Within HSE, tetragonal Hf₅Cd (No. 123) is found to have a C33 of 141.9 GPa, a C44 of 92.50 GPa, a Poisson's ratio (Voigt–Reuss–Hill average) of 0.247, a polycrystalline P-wave velocity of 3.865 km s⁻¹, a transverse wave speed cT in a polycrystalline solid of 2.241 km s⁻¹ and an elastic-constant Debye temperature TD of 262.4 K.
Within GAM, In3AlAs2Sb2 (P3m1) (+1% uniaxial strain along [0001]) is found to have a lowest optical phonon frequency at Γ (imaginary shown as negative) of 33.11 1/cm.
Within rVV10, triclinic V₂O₅ (vanadium pentoxide) (No. 2) is found to have a theoretical Eg^dir of 1.867 eV. Experimentally, V2O5 (Pmmn) has a smallest direct gap of 2.3 eV (powder, diffuse reflectance).
Within HSE, monoclinic Cd₃AsClI₂ (No. 6) is found to have a cell volume per atom of 36.2 A^3/atom.
Within GGA-PBEsol, monoclinic SrCd₂C₃N₆ (No. 12) is found to have a cell volume per atom of 14.2 A^3/atom.
cubic SrPt₂ (No. 227) was studied in r²SCAN, where its theoretical bandgap energy equals 0.00 eV. As measured, it has a band gap of 0 eV (C15, a metal, no gap).
Within GGA-PBEsol, tetragonal ScZrGa (No. 129) is found to have an electronic density of states near the Fermi level (within about 0.2 eV) of 0.750 states/eV per atom, a Voigt–Reuss–Hill shear modulus of 45.46 GPa, a Hill Young's modulus EH of 116.8 GPa, a C11 of 146.8 GPa, a C12 of 40.38 GPa and a C13 of 77.49 GPa.
Within GGA-PBEsol, monoclinic Ga₅P₂AsBi₂ (No. 5) (remark: without LO-TO splitting) is found to have a highest Γ-point phonon frequency of 344 1/cm.